DFT results

| compound | symmetry | theory | volume [Å³/atom] | measured |
|---|---|---|---|---|
| tetragonal tungsten silicide | I4/mmm | LDA | 13.2 | volume 13.48 Å³/atom (diffraction) |